lithium iron oxide (Li9Fe5O14) (#12) by r2SCAN+U → energy of formation -1.85 eV/atom
rubidium barium aluminum fluoride (RbBaAlF6) (#186) by r2SCAN → energy of formation -3.85 eV/atom
magnesium aluminate (MgAl2O4) (#13) by r2SCAN → energy of formation -3.18 eV/atom; vs observed: MgAl2O4 (Fd-3m): formation enthalpy = -2299 kJ/mol, or -3.404 eV/atom (298 K, NIST-JANAF thermochemical tables)
vanadium molybdenum phosphide (VMo2P) (#131) by r2SCAN → energy of formation -0.38 eV/atom
Ca3Y2Te6 (R-3m) by r2SCAN+rVV10 → energy of formation -1.78 eV/atom
K4(CO3)(O2) (#2) by r2SCAN → energy of formation -1.58 eV/atom
thallium copper titanium telluride (TlCuTiTe3) (#11) by r2SCAN → energy of formation -0.56 eV/atom
cesium sodium chloride (Cs4NaCl3) (#221) by r2SCAN+rVV10 → energy of formation -1.57 eV/atom
cesium rubidium potassium bromide (Cs2Rb5K2Br9) (#38) by r2SCAN+rVV10 → energy of formation -1.92 eV/atom
YCd2 (Cmmm) by r2SCAN → energy of formation -0.28 eV/atom
nickel cobalt sulfide (Ni3Co3S8) (#166) by r2SCAN → energy of formation -0.49 eV/atom
lithium copper selenide (LiCuSe) (#129) by r2SCAN → energy of formation -0.72 eV/atom